Simulation summary

Q: What does HSE06+D3(BJ) give for C$_{2}$F$_{6}$O (P2$_{1}$/m, #11)?
A: The computed direct band gap is 6.274 eV.

Task: estimate the GLLB-SC result for CdAs$_{2}$ (cadmium diarsenide) (I4$_{1}$22, #98) (+0.8% (100) biaxial strain).
Answer: computed direct band gap 1.212 eV

Q: What does r²SCANh give for CdAuKS$_{2}$ (P2/c, #13)?
A: The computed direct band gap is 3.392 eV.

Task: estimate the DFT-HSE06 result for Pb$_{6}$S$_{5}$Se (C2/m, #12) (+1.6% [100] uniaxial strain, lateral dimensions fixed).
Answer: computed direct band gap 0.926 eV, E(ε) − E(0) 1.943 meV atom⁻¹ and uniaxial stress σ (positive in tension) 1.483 GPa

Q: What does HSE06+D3(BJ) give for C11H12FIN4O3 (P1) (at 2 GPa)?
A: The computed direct band gap is 3.897 eV.

Q: What does DFT-HSE06 give for CdMg3Te4 (Pmm2)?
A: The computed direct band gap is 2.711 eV and the 50th-percentile optical transition energy is 5.698 eV.
As measured, CdMg3Te4 (alloy, F-43m) has a band gap of 2.8 eV (film).

Task: estimate the DD-RSH-CAM result for orthorhombic lead chloride.
Answer: computed direct band gap 5.734 eV
When PbCl2 (Pnma) is measured, the band gap is 4.86 eV (probably a direct gap, at an unstated temperature, from optical spectra, on microcrystals embedded in NaCl).

Task: estimate the DD-r²SCANH result for Al5GaP5As (Pmm2).
Answer: computed direct band gap 2.474 eV

Task: estimate the DD-RSH-CAM result for BiRh$_{2}$AsS$_{2}$ (P2$_{1}$, #4).
Answer: computed direct band gap 1.456 eV

Q: What does DD-RSH-CAM+SOC give for Hg$_{3}$Mg$_{2}$BaO$_{6}$ (C2/m, #12)?
A: The computed direct band gap is 4.460 eV.

Task: estimate the optB88-vdW result for ZnAl2Se4 (R3m) (remark: doubtful: the gap is so narrow that the bands may be crossed or inverted).
Answer: computed direct band gap 0.169 eV
Experimentally, ZnAl2Se4 (I-4) has a band gap of 3.52 eV (13 K, optical energy gap).

Q: What does DFT (LDA) give for C$_{4}$H$_{8}$N$_{2}$OS (P2$_{1}$/c, #14) (at p = 4 GPa)?
A: The computed direct band gap is 2.602 eV.

Q: What does QSGW give for ordered GeS$_{0.5}$Se$_{1.5}$ (Cm, #8)?
A: The computed direct band gap is 3.328 eV.

Q: What does rSCAN give for C$_{7}$H$_{5}$N (benzonitrile) (Pc, #7)?
A: The computed direct band gap is 3.824 eV.

Task: estimate the DFT-HSE06 result for chalcopyrite cadmium germanium arsenide (at p = 0.5 GPa).
Answer: computed direct band gap 0.525 eV
In the lab, CdGeAs2 (chalcopyrite, I-42d) at ambient pressure shows a band gap of 0.54 eV.

Task: estimate the DFT-HSE06 result for ZnCa$_{4}$O$_{5}$ (I4, #79) (ε$_{biax}$ = +1.5% in the (001) plane, all other strains zero).
Answer: computed direct band gap 4.592 eV, E(ε) − E(0) 4.874 meV atom⁻¹ and average of the two in-plane principal stresses (tension taken as positive) 4.110 GPa